Calculated properties

We ran DFT-HSE06 on RbZn2(BO3)Cl2 (space group R32) and found that its calculated least direct gap is 5.93 eV, its density is 2.89 g/cm³ and its energy above competing phases is -30 meV/atom.
When TlCrS2 (space group R-3m, #166) is calculated with DFT-HSE06, the calculated least direct gap is 1.71 eV and the density is 6.40 g/cm³.
When caesium chromium tribromide (space group Cmcm, #63) is calculated with r2SCAN+rVV10, the calculated least direct gap is 0.45 eV.
We ran DFT-PBE on tetragonal strontium molybdate(VI) and found that its calculated least direct gap is 3.72 eV.
When AgAu3I4 (space group C2/m) is calculated with HSE06+D3, the calculated least direct gap is 2.71 eV, the density is 8.02 g/cm³ and the energy above competing phases is 48 meV/atom.
When NaAgP2S6 (space group C2) is calculated with DFT-HSE06, the calculated least direct gap is 3.39 eV, the density is 2.47 g/cm³ and the energy above competing phases is 25 meV/atom.
We ran DFT-HSE06 on TlFe2Se2 (space group C2/m, #12) and found that its calculated least direct gap is 1.33 eV.
When TlHgF3 (space group R3c) is calculated with DFT-HSE06, the calculated least direct gap is 4.00 eV.
Experimentally, SrP2 (P21/c) has a smallest direct gap of 1.5 eV (UV-vis spectroscopy). We ran DFT-HSE06 on SrP2 (space group P2_1/c, #14) and found that its calculated least direct gap is 1.70 eV.
When AgVF7 (space group P2_1/m, #11) is calculated with r2SCAN+U, the calculated least direct gap is 1.14 eV.
We ran DFT-HSE06 on rubidium pentafluoroantimonate(III) (space group I4mm, #107) and found that its calculated least direct gap is 6.37 eV.
When RbFeTe2 (space group I-4m2) is calculated with DFT-HSE06, the calculated least direct gap is 1.14 eV and the density is 4.79 g/cm³.